{"formula": "lithium zinc titanium hydride (Li2ZnTiH8)", "sg": "P-1", "case": "+3% uniaxial strain along [001], other dimensions held", "xc": "PBE", "hole mass (harmonic mean over directions) [m_e]": 1.219}
{"formula": "InBSb2", "sg": "R3m", "xc": "PBE", "density of states within about 0.2 eV of the Fermi level [states/eV per atom]": 0.192, "mean Fermi velocity [10⁵ m/s]": 4.537}
{"formula": "Fe2CoPd intermetallic", "sg": "P4/mmm", "case": "-2.4% biaxial strain in the (001) plane", "xc": "PET-OMat-S (machine-learned potential)", "volume [Å³ per atom]": 12.5}
{"formula": "barium cobalt molybdenum oxide (Ba2CoMoO6)", "sg": "Fm-3m", "case": "+2% biaxial strain in the (001) plane, other dimensions held", "xc": "SevenNet-l3i5 (machine-learned potential)", "energy relative to the unstrained cell [meV/atom]": 7.368, "mean in-plane stress, positive in tension [GPa]": 4.093}
{"formula": "RuMo4 intermetallic", "sg": "I4/mmm", "xc": "PBE", "lattice constant a [Å]": 2.709, "lattice constant c [Å]": 21.33, "density [g/cm³]": 10.29, "mean distance to the nearest neighbour [Å]": 2.709, "shortest distance from Ru to its first shell of neighbours [Å]": 2.709, "longest distance from Ru to its first shell of neighbours [Å]": 2.721}
{"formula": "lead hafnium titanium sulfide (Pb2HfTiS6)", "sg": "Pmm2", "xc": "PBE", "volume [Å³ per atom]": 25.9}
{"formula": "potassium sodium chloride (K2NaCl3)", "sg": "P-3m1", "case": "-0.75% biaxial strain in the (0001) plane", "xc": "PBEsol", "computed band gap [eV]": 5.03}
{"formula": "silicon carbide", "sg": "P3m1", "case": "+2.25% shear strain between [0001] and [1-100]", "xc": "MACE-MPA-0 (machine-learned potential)", "energy relative to the unstrained cell [meV/atom]": 2.271, "shear stress [GPa]": 3.065}
{"formula": "Ga2NSb", "sg": "P3m1", "xc": "RPBE", "volume [Å³ per atom]": 20.6}
{"formula": "gallium aluminum phosphide (GaAlP2)", "sg": "P3m1", "xc": "PBE", "lattice constant a [Å]": 3.884, "lattice constant c [Å]": 6.389, "density [g/cm³]": 3.157, "mean distance to the nearest neighbour [Å]": 2.381, "shortest distance from Al to its first shell of neighbours [Å]": 2.378, "longest distance from Al to its first shell of neighbours [Å]": 2.392}
{"formula": "indium gallium phosphide (In4GaP5)", "sg": "Imm2", "case": "-3.6% uniaxial strain along [001], other dimensions held", "xc": "r²SCAN", "mean distance to the nearest neighbour [Å]": 2.450, "shortest distance from P to its first shell of neighbours [Å]": 2.341, "longest distance from P to its first shell of neighbours [Å]": 2.528}
{"formula": "gallium telluride", "case": "ultrathin sheet", "xc": "r²SCAN", "lowest optical phonon at the zone centre (negative if imaginary) [cm⁻¹]": 50.41}
{"formula": "InGaSSe", "sg": "R3m", "case": "-1.6% biaxial strain in the (0001) plane", "xc": "PBE+D3", "computed band gap [eV]": 0.96}
{"formula": "tetragonal lanthanum niobate", "case": "-1.5% biaxial strain in the (001) plane", "xc": "MACE-MPA-0 (machine-learned potential)", "volume [Å³ per atom]": 14.3, "experiment": "unstrained LaNbO4 (C2/c): volume = 13.95 Å³/atom (diffraction)"}
{"formula": "Al2GaBN4", "sg": "Pm", "case": "at 6 GPa", "xc": "PBE", "volume [Å³ per atom]": 9.4}
{"formula": "sodium cadmium cobalt fluoride (NaCdCoF6)", "sg": "P321", "xc": "r²SCAN", "net moment [μB per atom]": 0.15}
{"formula": "wurtzite cadmium selenide", "sg": "P6_3mc", "xc": "MACE-MPA-0 (machine-learned potential)", "remark": "without LO-TO splitting", "top optical phonon [cm⁻¹]": 164}
{"formula": "tungsten molybdenum chromium nitride (WMo6CrN8)", "sg": "Pm", "case": "-2% biaxial strain in the (001) plane", "xc": "LDA", "density of states within about 0.4 eV of the Fermi level [states/eV per atom]": 0.437, "energy relative to the unstrained cell [meV/atom]": 19.61, "mean in-plane stress, positive in tension [GPa]": -16.93}
{"formula": "CdSiNSb", "sg": "P3m1", "case": "+1.5% uniaxial strain along [1-100]", "xc": "PBE", "remark": "without LO-TO splitting", "top optical phonon [cm⁻¹]": 835}
{"formula": "gallium aluminum arsenide (Ga2AlAs3)", "sg": "P3m1", "xc": "GW (G0W0 from PBE)", "computed band gap [eV]": 1.44}
{"formula": "WTaS3Se", "case": "ultrathin sheet, +2% uniaxial strain in its plane, at right angles to a shortest lattice vector", "xc": "PET-OMAD-S (machine-learned potential)", "energy relative to the unstrained cell [meV/atom]": 3.515, "uniaxial stress, positive in tension [N/m]": 1.836}
{"formula": "Cu3PAs", "sg": "P-6m2", "xc": "PBEsol", "lowest optical phonon at the zone centre (negative if imaginary) [cm⁻¹]": -117.9}
{"formula": "Pb2HfSnO6", "sg": "P4/mmm", "xc": "PBEsol", "mean electron mass [electron masses]": 0.28}
{"formula": "Al5As2Sb3", "sg": "I-4m2", "case": "+1.5% biaxial strain in the (001) plane", "xc": "PBEsol", "volume [Å³ per atom]": 27.0}